Formula  Symmetry  System  lab value  Method  Calculated E_g [eV]
HfPbPd  F-43m  -  -  r2SCAN0  1.2
bcc Mo  -  +1% [110] uniaxial strain, lateral dimensions fixed  unstrained Mo (Im-3m): band gap = 0 eV (a metal, no gap)  revTPSS  0.0
CuScCl4  I-4  -  -  PBEsol+D3(BJ)-ATM  2.4
ordered Cu3In0.5Al0.5  P-6m2  -  -  HISS  0.0
Co2Fe3  C2/m  -1.2% biaxial strain in the (001) plane  -  HSE  0.0
CdInSbSe  R3m  on the lattice of CdInAsSe  -  HSE  0.5
Ti3Ru2In3  P-62m  -  -  r2SCAN+D3(BJ)+SOC  0.0
Al6InP7  Imm2  same cell size and shape as InGa6P7  -  GGA-PBEsol  1.2
As3In7N3Sb  Imm2  -1.6% uniaxial strain parallel to [001]  -  HSE  0.0
ordered BeCd0.5Zn0.5O2  P3m1  -  -  HSE  1.9
FeNbO6Pb2  P4/mmm  -  PbFe0.5Nb0.5O3 (perovskite, Cm): band gap = 2.67 eV (ceramic)  LDA+SOC  0.0
Li4SrBi2  R-3m  -  -  r²SCAN  0.9
CaCdHP  R-3m  same cell size and shape as CaZnPH  -  AM05  0.3
CsYSnCl6  P312  -2.25% biaxial strain in the (0001) plane  -  HSE  4.8
BaSbZn2  P4mm  -  -  HSE  0.0
ordered Mg0.75Zn0.25Se  Amm2  -  -  HSE12s  3.3